Q: What does PBEsol give for Au3Hg2In3Se8 (P-4, No. 81) (at the lattice parameters of Ag3Hg2In3Se8)?
A: The calculated band gap is 0.00 eV.

Q: What does BEEF-vdW give for HfSb (R3m, No. 160) (remark: doubtful: it includes the strain energy of another functional's geometry)?
A: The E − E(P63/mmc) is 47.34 meV per atom.

Task: estimate the PBEsol result for Co2Ir2NiAg (Amm2, No. 38) (120° spin spiral).
Answer: nearest-neighbor distance averaged over all atoms 2.553 Å

Task: estimate the HSE06 result for RbKInP (P6_3mc, No. 186) (at the lattice parameters of RbKNaP).
Answer: calculated direct gap E_g,dir 0.840 eV

Measurements on Mo (Im-3m) find a volume of 15.57 Å³/atom (diffraction).
Q: What does AM05 give for Mo (Im-3m)?
A: The cell volume per atom is 15.3 A^3/atom.

Task: estimate the vdW-DF-cx result for C4Cl3CoO4Si (R3, No. 146) (-0.75% axial strain in the [11-20] direction).
Answer: calculated direct gap E_g,dir 3.867 eV

Experimentally, MgTe (P63mc) has a volume of 32.42 Å³/atom (diffraction).
Task: estimate the PET-OMat-S+D3(BJ) (machine-learned potential) result for MgTe (P-3m1, No. 164).
Answer: cell volume per atom 31.8 A^3/atom

Task: estimate the r2SCAN result for BaCu2BiSb (Pmmn, No. 59).
Answer: formation energy per atom -0.50 eV per atom